Simulation summary

ordered CdSe0.25Te0.75 (R3m), P = 2 GPa; LAK; calculated lowest direct band-gap energy E_dir 0.998 eV
Cs2Ba2Cl3Br3 (P-4m2), on the lattice of Cs2Pb2Cl3Br3; HSE06@PBE; calculated lowest direct band-gap energy E_dir 5.324 eV
ordered W0.75Mo0.25O3 (P4/mmm), -1% uniaxial deformation along [001]; GGA-PBE; calculated lowest direct band-gap energy E_dir 0.173 eV
CdSnGe2O7 (C2); GW (G0W0 from PBEsol); calculated lowest direct band-gap energy E_dir 3.884 eV
ordered Hf0.5Zr0.5O2 (P-4m2), in the HfTiO4 lattice; GGA-PBE; calculated lowest direct band-gap energy E_dir 4.646 eV
Hf2ZrTiO8 (Pm); HSE06 hybrid DFT; calculated lowest direct band-gap energy E_dir 4.713 eV
SC16 aluminium arsenide; r2SCAN meta-GGA; calculated lowest direct band-gap energy E_dir 0.798 eV [observed: AlAs (F-43m): smallest direct gap 3.0 eV (298 K)]
ordered AuGa0.5Al0.5S2 (I-4), P = 4.5 GPa; HSE06@PBE; calculated lowest direct band-gap energy E_dir 1.404 eV
MgS3 (P-421m); SCAN; calculated lowest direct band-gap energy E_dir 2.297 eV
AgP2 (P21/c), -2% biaxial strain in the (001) plane; GGA-PBEsol; calculated lowest direct band-gap energy E_dir 0.746 eV
ordered Sc0.5Al0.5N (P3m1); GW (G0W0 from PBE); calculated lowest direct band-gap energy E_dir 4.680 eV
SnSi5Ge6 (Cm), -2.4% uniaxial strain along [100]; HSE06@PBE; calculated lowest direct band-gap energy E_dir 0.589 eV
4H-carborundum (P63mc), P = 9 GPa; GW (G0W0 from PBE); calculated lowest direct band-gap energy E_dir 4.370 eV [observed: SiC (3C, F-43m) at ambient pressure: smallest direct gap 6.0 eV (298 K)]
BeY3PS4 (P-43m); PBE0@PBE; calculated lowest direct band-gap energy E_dir 3.317 eV
cassiterite (tin(IV) oxide), +1% uniaxial deformation along [001]; PBEsol+D3(BJ); calculated lowest direct band-gap energy E_dir 0.822 eV [observed: unstrained SnO2 (P42/mnm): band gap 3.5 eV (approximate)]
SnGe7Si4 (P3m1); HSE06 hybrid DFT; calculated lowest direct band-gap energy E_dir 0.210 eV
ordered Ge0.5Sn0.25Si0.25O2 (Immm), under biaxial strain of -0.8% in the (010) plane; PBE0@PBE; calculated lowest direct band-gap energy E_dir 4.746 eV
Ce3ZrO8 (C2/c); PBE+rVV10L; calculated lowest direct band-gap energy E_dir 1.961 eV
YAl4BN6 (P3m1); HSE06@PBE; calculated lowest direct band-gap energy E_dir 3.349 eV
Y3InN4 (R-3m), uniaxial [0001] strain of -2.4%, laterally clamped; r²SCAN0; calculated lowest direct band-gap energy E_dir 3.545 eV
ScN (P63/mmc); GGA-PBE; calculated lowest direct band-gap energy E_dir 1.104 eV [observed: ScN (rock-salt, Fm-3m): smallest direct gap 2.1 eV]
ordered Ba0.5Sr0.5TiO3 (P4mm); r2SCAN meta-GGA; calculated lowest direct band-gap energy E_dir 2.306 eV [observed: Ba0.5Sr0.5TiO3 (alloy, Pm-3m): smallest direct gap 3.96 eV (film, optical transmittance)]
kesterite-type copper magnesium tin sulfide; GGA-PBE; calculated lowest direct band-gap energy E_dir 0.251 eV [observed: Cu2MgSnS4 (I-4): band gap 1.55 eV (film, optical absorption)]
Ge2CO2 (I-4m2), +1% biaxial strain in the (001) plane; PBE+D3(BJ); calculated lowest direct band-gap energy E_dir 1.351 eV